Calculated properties

Q: What does HSE06 give for the (010) surface plane of Mn3 Na1 O6 (C2/m, monoclinic) (8.4 Å thick layer)?
A: The maximum local spin moment is 3.360 μB.

Q: What does r2SCAN+rVV10 give for Ca2 Mn3 O8 (C2/m, monoclinic) (remark: not the ground state)?
A: The maximum local spin moment is 2.656 μB.
When it is measured, the ordered moment is 2 μB (for Mn, 4 K, neutron powder diffraction).

Q: What does SCAN+rVV10 give for F6 Ni1 Pd1 (R-3, rhombohedral)?
A: The maximum local spin moment is 1.701 μB.

Task: estimate the HSE06 result for an ultrathin sheet of Br6 Li2 Re1 (P-31m, trigonal) (2 layers thick) (remark: not the ground state).
Answer: maximum local spin moment 2.667 μB

Task: estimate the PBEsol+U+D3 result for elpasolite Rb2NaCuF6.
Answer: maximum local spin moment 1.123 μB

Task: estimate the HSE06 result for the (100) surface plane of Co2 Ir1 Pt1 (P4/nmm, tetragonal) (3.7 Å thick layer) (remark: doubtful: the result may owe much to the strain of another method's geometry).
Answer: maximum local spin moment 2.405 μB

Task: estimate the HLE17 result for ilmenite-type NaMnCl3.
Answer: maximum local spin moment 4.631 μB

Q: What does PBEsol give for the (100) surface of Tl2MnSiSe4 (I-42m) (11.9 Å film) (remark: not the ground state)?
A: The maximum local spin moment is 4.242 μB.

Q: What does HSE06 give for the (10-10) surface plane of Ba1 Co1 O2 (P3121, trigonal) (11.5 Å thick layer)?
A: The maximum local spin moment is 2.563 μB.

Q: What does PBEsol give for Mn1 O6 Sn1 Y2 (R3, rhombohedral)?
A: The maximum local spin moment is 4.162 μB.

Q: What does HISS give for O2 Pu2 S1 (P-3m1, trigonal)?
A: The maximum local spin moment is 4.336 μB.

Task: estimate the r2SCAN+D3(BJ) result for a F substitutional on O (2-fold site) in Cu1 O3 S1 (C2/m, monoclinic) (substitution level 1/18).
Answer: maximum local spin moment 0.600 μB

Q: What does PBEsol give for O5 V1 Y2 (C2/c, monoclinic)?
A: The maximum local spin moment is 0.695 μB.

Task: estimate the rVV10 result for FeCl4 (Cmmm).
Answer: maximum local spin moment 1.661 μB

Task: estimate the HSE06 result for the (11-20) surface plane of Cl6 Mn2 Pb1 (P-31m, trigonal) (12.9 Å thick layer) (remark: doubtful: the result may have an error that comes from the set-up or the analysis).
Answer: maximum local spin moment 4.609 μB

Q: What does DD-r2SCANH give for a Se substitutional on I in Cr1 Cs2 I6 Li1 (P-3m1, trigonal) (substitution level 1/18)?
A: The maximum local spin moment is 3.355 μB.